How well do first-principles methods describe C5H8O5 (C2)?

### Volume
| source | value | notes |
|---|---|---|
| experiment | 9.06 Å³/atom | 173 K, diffraction |
| r2SCAN+rVV10 | 8.66 Å³/atom | calculated |